| crystal | symmetry | system | lab value | functional | calculated minimum direct band gap [eV] |
|---|---|---|---|---|---|
| α-magnesium bismuthide(11$\bar{2}$0) surface | - | thickness t = 4.7 Å | - | GGA-PBE | 1.199 |
| Al$_2$SeS | R3m | - | - | HSE06@PBE | 3.251 |
| MoWSSe$_3$ | Cm | - | - | HSE | 1.837 |
| lithium copper bromide LiCuBr$_2$ | P$\bar{4}$m2 | - | - | HSE | 3.522 |
| gallium aluminum arsenide Ga$_2$AlAs$_3$ | Imm2 | - | - | HSE06@PBE | 1.620 |
| thortveitite-type indium disilicate(110) surface | - | thickness t = 15.7 Å | - | HSE06@PBE | 4.080 |
| α-Al2O3 | R-3c | (0001) surface, 8.7 Å film | bulk Al2O3 (R-3c): band gap 8.8 eV | HSE06@PBE | 6.370 |
| SnPbOF$_2$ | Pmmn | - | - | PBE+D3 | 2.208 |
| monoclinic gallium oxide(100) surface | - | thickness t = 6.1 Å | bulk Ga2O3 (β, C2/m): smallest direct gap 4.9 eV (ARPES) | PBE0@PBE | 4.464 |
| potassium iodide(110) surface | Pm$\bar{3}$m | thickness t = 12.3 Å | bulk KI (Fm-3m): band gap 6.32 eV (from Wannier series limit, n=1 and 2 lines, optical exciton series) | HSEsol | 3.943 |
| NaSbSeTe | R3m | - | - | DFT-LDA | 1.185 |
| GaAl2P3 | P3m1 | (11-20) surface, 5.8 Å film | - | GGA-PBEsol | 0.512 |
| zirconium tin sulfide ZrSnS$_4$ | Imma | (110)-oriented surface, thickness t = 5.1 Å | - | HSE06@PBE | 1.922 |
| (11-20) Zn2AsBr surface | R3m | film 8.1 angstroms in thickness | - | PBE+D3 | 1.295 |
| WSTe | R3m | freestanding sheet, 1 ML | - | DFT-LDA | 1.710 |
| Al$_6$SbAs$_5$(10$\bar{1}$0) surface | P31m | thickness t = 6.1 Å | - | HSE06@PBE | 1.712 |
| hafnium zirconium sulfide HfZr$_2$S$_6$ | C2/m | - | - | HSE06@PBE | 1.861 |
| wurtzite SiGe | P63mc | (11-20) surface, 5.9 Å film, hydrogen-capped | - | MS2 | 2.942 |
| wurtzite cadmium telluride(11$\bar{2}$0) surface | P6$_3$mc | thickness t = 11.7 Å | CdTe (P63mc): band gap 1.47 eV (film, UV-Vis absorption) | PBE0@PBE | 2.719 |
| Ge$_2$N$_2$O(110) surface | Imm2 | thickness t = 11.8 Å | - | HSE | 3.145 |
| cubic magnesium stannide(111) surface | - | thickness t = 3.9 Å | bulk Mg2Sn (Fm-3m): smallest direct gap 1.2 eV | GGA-PBEsol | 0.719 |
| Bi2Te3 | R-3m | sheet, 3 layers | bulk Bi2Te3 (R-3m): smallest direct gap 0.18 eV | HSE06@PBE | 0.722 |
| indium gallium aluminum antimonide InGaAlSb$_3$ | Imm2 | (100)-oriented surface, thickness t = 4.4 Å | - | GGA-PBEsol | 0.909 |
| diamond-cubic germanium(111) surface | - | H-terminated 6.7 Å slab | - | r²SCAN | 0.832 |